Computed values

Crystal	Symmetry	Case	Method	Remark	Result	experimental value
SrMg5Bi4	P-3m1	-	r²SCAN	-	m_e* 0.27 m₀	-
Ba2PbS3	P-3m1	P3m1 order with 17% unlike pairs	PET-OMat-S (machine-learned potential)	-	ΔE_f -1.56 eV/atom	-
Mg6GeO8	Fm-3m	+1.6% biaxial strain in the (001) plane, other dimensions held	HSE	-	m_e* 0.36 m₀	-
In2MoWN6	R3	-	r²SCAN+rVV10	-	theoretical smallest direct gap 2.101 eV	-
RbNaMnH6	F-43m	-	rSCAN	-	magnetic moment 0.33 μB per atom	-
Pb3CdS2Se2	R3m	-2.25% biaxial strain in the (11-20) plane, other dimensions held	TASK	-	direction-averaged hole mass m_h (harmonic mean) 0.301 m₀	-
SrTaNO2	P4mm	-	HSE	-	theoretical E_g 2.69 eV	SrTaNO2 (tetragonal perovskite, I4/mcm): band gap = 2.1 eV (powder, diffuse reflectance)
ZrNb3O6	R-3	-	r²SCAN	-	ΔE_f -2.93 eV/atom	-
InGaO3	Cmc21	-1% biaxial strain in the (010) plane	rev-vdW-DF2	-	m_e* 0.21 m₀	-
infinite-layer LaNiO2	-	+2.4% uniaxial strain along [001]	optPBE-vdW	-	electronic density of states near the Fermi level (within about 0.2 eV) 0.322 states/eV per atom; average electron speed at the Fermi level 4.664 10⁵ m/s; spin polarization near E_F -14.19 %; maximum site-projected spin moment 0.157 μB	-
Cd4ZnHgSe5Te	Cm	+1.5% uniaxial strain along [001]	Stillinger-Weber (force field)	-	mean atomic volume 28.0 Å³/atom	-
C4Cl3CoO4Ge	R3	-	HISS	-	m_e* 2.54 m₀	-
MnNi5	C2/m	-	GGA-PBEsol	-	electronic density of states near the Fermi level (within about 0.2 eV) 1.354 states/eV per atom; spin polarization near E_F -28.46 %; maximum site-projected spin moment 2.768 μB	-
beta-cristobalite SiO2	I-42d	+2.4% biaxial strain in the (100) plane	GLLB-SC	doubtful	direction-averaged hole mass m_h (harmonic mean) 2.549 m₀	-
ScIrCoGe	F-43m	-	r²SCAN+rVV10	-	mean atomic volume 14.3 Å³/atom	-
Fe5Co2Pt	R3m	+4.5% biaxial strain in the (0001) plane	r²SCAN	-	mean atomic volume 13.0 Å³/atom	-